Calculated properties

Formula; Symmetry; System; Method; Remark; Result; experiment
4H-CSi; -; Ga atom occupying a Si lattice site (site 1 of 2), 1 in every 16 substituted; r2SCAN; -; "computed maximum gap around the Fermi energy 2.311 eV; computed HOMO-LUMO gap 0.000 eV"; undoped CSi (4H, P63mc): band gap = 3.26 eV (indirect)
N₈Si₅Sn; Pm, #6; -; HSE03; -; "computed maximum gap around the Fermi energy 4.270 eV; computed HOMO-LUMO gap 4.270 eV"; -
PbZnSSe; P3m1; Al substituting for Pb (3-fold site), 12.5% Al; HSEsol; -; "computed maximum gap around the Fermi energy 0.442 eV; computed HOMO-LUMO gap 0.000 eV"; -
GeO₄Si; P4̄2₁m, #113; Sn atom occupying a Ge lattice site, 1 in every 4 substituted; revTPSS; -; "computed maximum gap around the Fermi energy 2.989 eV; computed HOMO-LUMO gap 2.989 eV"; -
GaIn₂N₃; P3m1, #156; -; HSE06; -; "computed maximum gap around the Fermi energy 0.954 eV; computed HOMO-LUMO gap 0.954 eV"; -
Ge₃Mg₈Si; Pm3̄m, #221; -; r2SCAN; -; "computed maximum gap around the Fermi energy 0.371 eV; computed HOMO-LUMO gap 0.371 eV"; -
Au₃S₂TaTe₂; Cmm2, #35; Br atom occupying a S lattice site, -0.8% biaxial strain in the (010) plane (indexed on the ordered cell), 1 in 8; LDA; doubtful: the moment doesn't fit the electron count, so bands are partly filled on this k-mesh; "computed maximum gap around the Fermi energy 0.530 eV; computed HOMO-LUMO gap 0.000 eV"; -
AlInSb₂; R3m, #160; Sn atom occupying a Sb lattice site (next to 3 Al and 1 In), 1 in every 14 substituted; mBJ; -; "computed maximum gap around the Fermi energy 1.049 eV; computed HOMO-LUMO gap 0.000 eV"; -
BrPbS₂Sb; C2/m, #12; P atom occupying a S lattice site (4-fold site), 1 in every 12 substituted; PBE; -; "computed maximum gap around the Fermi energy 0.827 eV; computed HOMO-LUMO gap 0.000 eV"; -
wurtzite MgO; -; neutral vacancy on the O sublattice, 36-atom supercell; HSE06; -; "computed maximum gap around the Fermi energy 2.977 eV; computed HOMO-LUMO gap 2.977 eV"; undoped MgO (rock-salt, Fm-3m): band gap = 7.8 eV (approximate)
AlAsGaP; P3m1, #156; -; HSE06@PBE; -; "computed maximum gap around the Fermi energy 1.835 eV; computed HOMO-LUMO gap 1.835 eV"; -
monoclinic CNa₂O₃; -; Al atom occupying a C lattice site, 1 in every 8 substituted; PBEsol; -; "computed maximum gap around the Fermi energy 3.349 eV; computed HOMO-LUMO gap 0.000 eV"; -
S₄SnZr; Pc, #7; neutral antisite Sn on the Zr sublattice, 24-atom supercell; HSE06@PBE; -; "computed maximum gap around the Fermi energy 1.091 eV; computed HOMO-LUMO gap 1.091 eV"; -
scheelite GeHfO₄; -; -; HSE06; -; "computed maximum gap around the Fermi energy 5.939 eV; computed HOMO-LUMO gap 5.939 eV"; -
MoSSe; P3m1, #156; neutral vacancy on the Se sublattice (site 2 of 4), 36-atom supercell; PW91; -; "computed maximum gap around the Fermi energy 0.350 eV; computed HOMO-LUMO gap 0.350 eV"; MoSSe (P3m1): band gap = 1.96 eV (film, 1 layer, 13 K, scanning tunnelling spectroscopy)
Ba₂O₆SnZr; P4/mmm, #123; -; PBE; -; "computed maximum gap around the Fermi energy 2.891 eV; computed HOMO-LUMO gap 2.891 eV"; BaZr0.5Sn0.5O3 (alloy, Pm-3m): band gap = 4.2 eV (UV-vis diffuse reflectance at room temperature)
Cd₃Mg₂O₅; C2/m, #12; neutral vacancy on the Mg sublattice, 30-atom supercell; PBE; -; "computed maximum gap around the Fermi energy 0.717 eV; computed HOMO-LUMO gap 0.000 eV"; -
In2TeSe; R3m; -; rev-vdW-DF2; -; "computed maximum gap around the Fermi energy 0.218 eV; computed HOMO-LUMO gap 0.218 eV"; -
O₄SiSn; P4̄2₁m, #113; neutral antisite Sn on the Si sublattice, 24-atom supercell; HSE06; -; "computed maximum gap around the Fermi energy 3.839 eV; computed HOMO-LUMO gap 3.839 eV"; -
CdS; I4/mmm, #139; neutral S self-interstitial, biaxial ε∥ = +3% on (001), 32 atoms/cell; PBEsol; -; "computed maximum gap around the Fermi energy 0.435 eV; computed HOMO-LUMO gap 0.435 eV"; undoped CdS (wurtzite, P63mc): band gap = 2.42 eV (at Γ)
O₃SiZn ilmenite; -; neutral antisite Si on the Zn sublattice, 40-atom supercell; HSE06; -; "computed maximum gap around the Fermi energy 3.353 eV; computed HOMO-LUMO gap 2.362 eV"; -
C₂SiZr; R3m, #160; -; PBE0@PBE; -; "computed maximum gap around the Fermi energy 2.579 eV; computed HOMO-LUMO gap 2.579 eV"; -
MgO₈Zn₇; Pm, #6; -; HSE06@PBE; -; "computed maximum gap around the Fermi energy 2.725 eV; computed HOMO-LUMO gap 2.725 eV"; -
Mg2CdZn3O6; P3m1; -; PBEsol; -; "computed maximum gap around the Fermi energy 0.457 eV; computed HOMO-LUMO gap 0.457 eV"; -
Suzuki phase CdCl₈Na₆; -; -; HSE06; -; "computed maximum gap around the Fermi energy 5.508 eV; computed HOMO-LUMO gap 5.508 eV"; -
anatase-type SnO2; I41/amd; As substituting for O, 1 in 20; HSEsol; doubtful; computed maximum gap around the Fermi energy 1.085 eV; undoped SnO2 (rutile, P42/mnm): band gap = 3.8 eV (powder, UV-vis-NIR diffuse reflectance)
BaK₂Si₄; Ima2, #46; neutral vacancy on the Ba sublattice (16-fold site), 28-atom supercell; PBE0; -; "computed maximum gap around the Fermi energy 2.145 eV; computed HOMO-LUMO gap 2.145 eV"; -
AlGaInP₃; P3m1, #156; Si atom occupying a Ga lattice site, 1 in every 4 substituted; HSEsol; doubtful; "computed maximum gap around the Fermi energy 1.126 eV; total spin magnetic moment of the cell 0.500 Bohr magnetons; largest local magnetic moment (spin contribution) 0.020 Bohr magnetons"; -
Li₂O₃Si; Cmc2₁, #36; neutral antisite Li on the Si sublattice, 48-atom supercell; LDA; -; "computed maximum gap around the Fermi energy 4.499 eV; computed HOMO-LUMO gap 0.140 eV"; -
nitratine (NaNO3); R-3c; Ca substituting for Na, 1 in 8; RPBE; -; "computed maximum gap around the Fermi energy 2.913 eV; computed HOMO-LUMO gap 0.000 eV"; -
K3TaO8; I-42m; Hf substituting for Ta, 1 in 4; optB88-vdW; -; "computed maximum gap around the Fermi energy 3.107 eV; computed HOMO-LUMO gap 0.000 eV"; -
Hf₃S₄Se₂; -; Br atom occupying a S lattice site (site 1 of 2) in a sheet, dopant: Br, 12.5%; PBE; -; "computed maximum gap around the Fermi energy 0.753 eV; computed HOMO-LUMO gap 0.000 eV"; -